Calculated properties

compound & space group & case & functional & result & observed \\
\hline
SbPO2F4 & C2 & - & a learned potential, harmonic, on a structure that the potential relaxed and DFT didn't & MLIP-predicted lowest ω_opt(Γ) (< 0 if imaginary) 45 cm-1; ω_max(Γ) (MLIP, no LO-TO splitting) 1241 cm-1; lowest cell-doubling zone-boundary phonon frequency (MLIP, imaginary modes shown as negative) -35 cm-1; imaginary soft-mode frequency from an ML potential (most negative value, 0 if none) -35 cm-1; maximum phonon frequency (machine-learning potential) 1386 cm-1 & - \\
NiC6Bi2 & R-3m & - & PET-MAD, harmonic (on a structure that the potential relaxed and DFT didn't) & MLIP-predicted lowest ω_opt(Γ) (< 0 if imaginary) 34 cm-1; ω_max(Γ) (MLIP, no LO-TO splitting) 1558 cm-1; lowest cell-doubling zone-boundary phonon frequency (MLIP, imaginary modes shown as negative) 13 cm-1; imaginary soft-mode frequency from an ML potential (most negative value, 0 if none) 0 cm-1; maximum phonon frequency (machine-learning potential) 1593 cm-1; ⟨ωph⟩ (ML potential) 658 cm-1 & - \\
TlTaB2O6 & Pmn21 & - & PET-MAD, harmonic (on a structure that the potential relaxed and DFT didn't) & MLIP-predicted lowest ω_opt(Γ) (< 0 if imaginary) 22 cm-1; ω_max(Γ) (MLIP, no LO-TO splitting) 1427 cm-1; lowest cell-doubling zone-boundary phonon frequency (MLIP, imaginary modes shown as negative) -38 cm-1; imaginary soft-mode frequency from an ML potential (most negative value, 0 if none) -38 cm-1; maximum phonon frequency (machine-learning potential) 1442 cm-1 & - \\
C & P63/mmc & - & PET-MAD, harmonic (on a structure that the potential relaxed and DFT didn't) & MLIP-predicted lowest ω_opt(Γ) (< 0 if imaginary) 13 cm-1; ω_max(Γ) (MLIP, no LO-TO splitting) 1540 cm-1; lowest cell-doubling zone-boundary phonon frequency (MLIP, imaginary modes shown as negative) 9 cm-1; imaginary soft-mode frequency from an ML potential (most negative value, 0 if none) 0 cm-1; maximum phonon frequency (machine-learning potential) 1554 cm-1; ⟨ωph⟩ (ML potential) 911 cm-1 & C (diamond, Fd-3m): highest zone-centre phonon 1331 cm⁻¹ (Raman) \\
HS2O3Cl3 & P1 & - & PET-OMAD, harmonic (on a structure that the potential relaxed and DFT didn't) & MLIP-predicted lowest ω_opt(Γ) (< 0 if imaginary) 36 cm-1; ω_max(Γ) (MLIP, no LO-TO splitting) 2454 cm-1; lowest cell-doubling zone-boundary phonon frequency (MLIP, imaginary modes shown as negative) -26 cm-1; imaginary soft-mode frequency from an ML potential (most negative value, 0 if none) -26 cm-1; maximum phonon frequency (machine-learning potential) 2456 cm-1 & - \\
Na3Sc4Ti2O8 & R-3m & element: Ti & PET-MAD, harmonic (on a structure that the potential relaxed and DFT didn't) & MLIP-predicted lowest ω_opt(Γ) (< 0 if imaginary) 52 cm-1; ω_max(Γ) (MLIP, no LO-TO splitting) 619 cm-1; lowest cell-doubling zone-boundary phonon frequency (MLIP, imaginary modes shown as negative) 26 cm-1; imaginary soft-mode frequency from an ML potential (most negative value, 0 if none) 0 cm-1; maximum phonon frequency (machine-learning potential) 636 cm-1; ⟨ωph⟩ (ML potential) 323 cm-1 & - \\
Li3VO4 & Cmcm & - & PET-MAD, harmonic (on a structure that the potential relaxed and DFT didn't) & MLIP-predicted lowest ω_opt(Γ) (< 0 if imaginary) 98 cm-1; ω_max(Γ) (MLIP, no LO-TO splitting) 846 cm-1; lowest cell-doubling zone-boundary phonon frequency (MLIP, imaginary modes shown as negative) 89 cm-1; imaginary soft-mode frequency from an ML potential (most negative value, 0 if none) 0 cm-1; maximum phonon frequency (machine-learning potential) 917 cm-1; ⟨ωph⟩ (ML potential) 419 cm-1 & Li3VO4 (Pmn21): highest zone-centre phonon 884 cm⁻¹ (powder, infrared absorption) \\
Ag2PS3 & C2/m & - & PET-MAD, harmonic (on a structure that the potential relaxed and DFT didn't) & MLIP-predicted lowest ω_opt(Γ) (< 0 if imaginary) -13 cm-1; ω_max(Γ) (MLIP, no LO-TO splitting) 546 cm-1; lowest cell-doubling zone-boundary phonon frequency (MLIP, imaginary modes shown as negative) -13 cm-1; imaginary soft-mode frequency from an ML potential (most negative value, 0 if none) -13 cm-1; maximum phonon frequency (machine-learning potential) 571 cm-1 & - \\
NbSeCl & P-3m1 & - & PET-MAD, harmonic (on a structure that the potential relaxed and DFT didn't) & MLIP-predicted lowest ω_opt(Γ) (< 0 if imaginary) 6 cm-1; ω_max(Γ) (MLIP, no LO-TO splitting) 362 cm-1; lowest cell-doubling zone-boundary phonon frequency (MLIP, imaginary modes shown as negative) 2 cm-1; imaginary soft-mode frequency from an ML potential (most negative value, 0 if none) 0 cm-1; maximum phonon frequency (machine-learning potential) 362 cm-1; ⟨ωph⟩ (ML potential) 203 cm-1 & - \\
C3H4SeS & P-1 & - & a learned potential, harmonic, on a structure that the potential relaxed and DFT didn't & MLIP-predicted lowest ω_opt(Γ) (< 0 if imaginary) 42 cm-1; ω_max(Γ) (MLIP, no LO-TO splitting) 3176 cm-1; lowest cell-doubling zone-boundary phonon frequency (MLIP, imaginary modes shown as negative) 17 cm-1; imaginary soft-mode frequency from an ML potential (most negative value, 0 if none) 0 cm-1; maximum phonon frequency (machine-learning potential) 3176 cm-1; ⟨ωph⟩ (ML potential) 962 cm-1 & - \\
Ag3SO4 & Fm-3m & - & PET-MAD, harmonic (on a structure that the potential relaxed and DFT didn't) & MLIP-predicted lowest ω_opt(Γ) (< 0 if imaginary) 52 cm-1; ω_max(Γ) (MLIP, no LO-TO splitting) 1039 cm-1; lowest cell-doubling zone-boundary phonon frequency (MLIP, imaginary modes shown as negative) 38 cm-1; imaginary soft-mode frequency from an ML potential (most negative value, 0 if none) 0 cm-1; maximum phonon frequency (machine-learning potential) 1087 cm-1; ⟨ωph⟩ (ML potential) 351 cm-1 & - \\
CsMnCl4 & P4/mbm & - & PET-OMat, harmonic (on a structure that the potential relaxed and DFT didn't) & MLIP-predicted lowest ω_opt(Γ) (< 0 if imaginary) -39 cm-1; ω_max(Γ) (MLIP, no LO-TO splitting) 329 cm-1; lowest cell-doubling zone-boundary phonon frequency (MLIP, imaginary modes shown as negative) -39 cm-1; imaginary soft-mode frequency from an ML potential (most negative value, 0 if none) -39 cm-1; maximum phonon frequency (machine-learning potential) 373 cm-1 & - \\
Ca3La3Sb4 & P4/nmm & - & PET-OMat, harmonic (on a structure that the potential relaxed and DFT didn't) & MLIP-predicted lowest ω_opt(Γ) (< 0 if imaginary) 17 cm-1; ω_max(Γ) (MLIP, no LO-TO splitting) 225 cm-1; lowest cell-doubling zone-boundary phonon frequency (MLIP, imaginary modes shown as negative) 9 cm-1; imaginary soft-mode frequency from an ML potential (most negative value, 0 if none) 0 cm-1; maximum phonon frequency (machine-learning potential) 240 cm-1; ⟨ωph⟩ (ML potential) 109 cm-1 & - \\
La3SbSe3 & C2 & - & a learned potential, harmonic, on a structure that the potential relaxed and DFT didn't & MLIP-predicted lowest ω_opt(Γ) (< 0 if imaginary) 75 cm-1; ω_max(Γ) (MLIP, no LO-TO splitting) 171 cm-1; lowest cell-doubling zone-boundary phonon frequency (MLIP, imaginary modes shown as negative) 49 cm-1; imaginary soft-mode frequency from an ML potential (most negative value, 0 if none) 0 cm-1; maximum phonon frequency (machine-learning potential) 194 cm-1; ⟨ωph⟩ (ML potential) 121 cm-1 & - \\
NdC4SeI & Pm & - & a learned potential, harmonic, on a structure that the potential relaxed and DFT didn't & MLIP-predicted lowest ω_opt(Γ) (< 0 if imaginary) 8 cm-1; ω_max(Γ) (MLIP, no LO-TO splitting) 1654 cm-1; lowest cell-doubling zone-boundary phonon frequency (MLIP, imaginary modes shown as negative) 3 cm-1; imaginary soft-mode frequency from an ML potential (most negative value, 0 if none) 0 cm-1; maximum phonon frequency (machine-learning potential) 1686 cm-1; ⟨ωph⟩ (ML potential) 585 cm-1 & - \\
K2ZnTe2 & I4/mmm & - & PET-MAD, harmonic (on a structure that the potential relaxed and DFT didn't) & MLIP-predicted lowest ω_opt(Γ) (< 0 if imaginary) 37 cm-1; ω_max(Γ) (MLIP, no LO-TO splitting) 312 cm-1; lowest cell-doubling zone-boundary phonon frequency (MLIP, imaginary modes shown as negative) 15 cm-1; imaginary soft-mode frequency from an ML potential (most negative value, 0 if none) 0 cm-1; maximum phonon frequency (machine-learning potential) 333 cm-1; ⟨ωph⟩ (ML potential) 95 cm-1 & - \\